{"compound": "TiNiGe2 (titanium nickel germanide)", "space_group": "Pmn21, orthorhombic", "system": "(100) surface, 3.9 Å slab", "method": "DFT (r2SCAN)", "surface energy σ [J/m2]": 1.10}
{"compound": "TiRuO4", "space_group": "Cmmm", "method": "DFT (PBEsol)", "atomic volume [Å^3/atom]": 10.4}
{"compound": "ordered Zr1.5Ti0.5N", "space_group": "Amm2, orthorhombic", "system": "(010) surface, 11.5 Å slab", "method": "DFT-LDA", "calculated bandgap energy [eV]": 0.00}
{"compound": "CaC2-I", "space_group": "I4/mmm, tetragonal", "system": "(110) surface, 8.1 Å slab", "method": "DFT (PBEsol)", "VBM depth below vacuum [eV]": 4.89}
{"compound": "Zr2N (zirconium nitride)", "space_group": "P42/mnm, tetragonal", "system": "oxygen on the nitrogen site, 1 out of 8", "method": "DFT-LDA", "remark": "doubtful: it includes the strain energy of another functional's geometry", "energy of substitution [eV]": -1.53}
{"compound": "Y2Sc3InN6", "space_group": "Cm", "system": "neutral Y vacancy (site 1 of 2), 24-atom cell, from the pure elements", "method": "WC", "remark": "doubtful: it includes the strain energy of another functional's geometry", "defect formation enthalpy ΔH_f [eV]": 9.09}
{"compound": "YRu3AlSi (yttrium ruthenium aluminum silicide)", "space_group": "P-6m2, hexagonal", "system": "scandium on the yttrium site, 1 out of 6", "method": "DFT (r2SCAN)", "remark": "doubtful: it includes the strain energy of another functional's geometry", "energy of substitution [eV]": 0.70}
{"compound": "InGa7As7Se", "space_group": "P1, triclinic", "system": "large pair separation", "method": "DFT (PBEsol)", "defect–defect interaction energy (negative if attractive) [eV]": 0.120}
{"compound": "Hf2Zr2TaNbN6", "space_group": "Amm2", "method": "DFT (r2SCAN)", "mean density of states in a window of roughly ±0.4 eV centred on E_F [states/eV per atom]": 0.318, "alloy formation enthalpy from the I4mm parent compounds HfZrNbN3 and HfZrTaN3 [meV per atom]": -1.527}
{"compound": "FePtNi2", "space_group": "P-6m2", "method": "DFT (PBE)", "mean density of states in a window of roughly ±0.2 eV centred on E_F [states/eV per atom]": 1.056, "mean magnitude of the group velocity on the Fermi surface [10⁵ m/s]": 2.980, "near-E_F spin polarization [%]": -63.98, "largest single-site spin moment (m_max) [μ_B]": 2.685}
{"compound": "4H-ZnS", "space_group": "P63mc, hexagonal", "system": "(10-10) surface, 10.0 Å slab", "method": "DFT (PBE)", "calculated minimum direct energy gap [eV]": 1.890, "experiment": "bulk ZnS (4H, P63mc): band gap 3.85 eV"}
{"compound": "WMoC (tungsten molybdenum carbide)", "space_group": "P21/c, monoclinic", "system": "(001) surface, 9.1 Å slab", "method": "DFT-LDA", "mean density of states in a window of roughly ±0.2 eV centred on E_F [states/eV per atom]": 0.613}
{"compound": "ordered Sn0.75Ge0.25O2", "space_group": "P2, monoclinic", "system": "gallium on the tin site (site 1 of 3), 1 out of 6", "method": "DFT (PBEsol)", "energy of substitution [eV]": 1.63}
{"compound": "ordered Hg0.25Zn0.75Se", "space_group": "Cm, monoclinic", "method": "DFT (r2SCAN)", "atomic volume [Å^3/atom]": 24.4}
{"compound": "In3Sb3SeS8", "space_group": "Cm, monoclinic", "method": "MACE-MPA-0+D3(BJ) (machine-learned potential)", "compression modulus [GPa]": 41}
{"compound": "B2 SiRu", "system": "(110) surface, 8.2 Å slab", "method": "DFT (r2SCAN)", "calculated bandgap energy [eV]": 0.00, "experiment": "bulk SiRu (P213): band gap 0.26 eV (electrical transport)"}